SiN2O7 (space group P6_3/m); LDA; E_f: -0.80 eV atom⁻¹
BaSc2TiO6 (space group R32); MACE-MPA-0 (machine-learned potential); E_f: -3.16 eV atom⁻¹
HfTi3Si4 (space group Pmmm), +2.25% shear strain between [001] and [100]; GGA-PBEsol; average nearest-neighbor distance ⟨dNN⟩: 2.598 Å; shortest Si nearest-neighbour distance: 2.567 Å; distance from Si to its farthest first-shell neighbor: 2.895 Å
Ag (space group Fm-3m); revPBE; average volume per atom: 18.4 Å^3/atom; vs lab value: volume 16.87 Å³/atom (diffraction)
B1 AgF; LDA; ρ: 7.668 g/cc; average nearest-neighbor distance ⟨dNN⟩: 2.395 Å; length of lattice vector a: 4.790 Å; average of the 6 shortest interatomic distances from the Ag site: 2.395 Å; vs lab value: density 7.076 g/cm³ (rock salt (B1)), a = 4.93 Å (NaCl type)
SnSSe, sheet; HSE03 (remark: doubtful); EA: 4.94 eV
ZnHgSeTe (space group P3m1); MACE-MPA-0 (machine-learned potential); bulk elastic modulus: 41 GPa
rock-salt TiC; PET-OMAD-S (machine-learned potential); average volume per atom: 9.9 Å^3/atom; vs lab value: volume 10.13 Å³/atom (diffraction)